Simulation summary

PBE+U predicts that InV2KF10 (No. 51) has a lattice constant a of 7.942 Å, a length of lattice vector b of 7.529 Å and a lattice constant c of 6.497 Å.

PET-MAD-S 1.6 (machine-learned potential) predicts that ZrS2 (No. 137) has a cell volume per atom of 21.1 A^3/atom.

PET-OMAD-S+D3(BJ) (machine-learned potential) predicts that Al2AsSb (No. 115) (remark: without LO-TO splitting) has a highest-frequency Γ mode without LO–TO splitting of 362 cm⁻¹.

SevenNet-l3i5 (machine-learned potential) predicts that RhMnGe (No. 189) ([1-100] axis strained uniaxially by -2%) has a cell volume per atom of 14.9 A^3/atom. Experiment gives unstrained RhMnGe (Ima2) a volume of 14.71 Å³/atom (diffraction).

DFT (PBEsol) gives TiGeO4 (No. 113) an E_form of -2.38 eV/atom.

SevenNet-0 (machine-learned potential) gives Al2CuNi (No. 123) (remark: doubtful: it relaxed to a cell whose proportions differ from the given one's by over 8%) an E_form of -0.44 eV/atom.

PET-OMat-S (machine-learned potential) predicts that In7P5As2 (No. 44) (Imm2 ordering, 29% unlike pairs) has an E_form of -0.23 eV/atom.

DFT (PBE) predicts that FeBiO3 (No. 161) (-0.5% biaxial strain parallel to (0001)) (remark: not the ground state; doubtful) has a cell volume per atom of 12.4 A^3/atom. In the lab, unstrained FeBiO3 (R3c) shows a volume of 12.46 Å³/atom (298 K, diffraction).

DFT (PBEsol) predicts that Ga2CdS4 (No. 227) has a me* of 0.11 m₀. Measurements on Ga2CdS4 (I-4) find an electron mass of 0.21 m_e (single crystal, along c, 10 K, analysis of measured exciton spectra).

DFT (PBEsol) gives Ge3SiO8 (No. 12) ([001] axis strained uniaxially by -0.8%) a calculated band gap of 2.14 eV.

DFT (PBEsol) gives CaSr (No. 123) a Γ-point frequency of the computational cell's topmost phonon branch of 139.1 cm⁻¹.

DFT (PBE) gives VRuO4 (No. 65) an E_form of -1.69 eV/atom.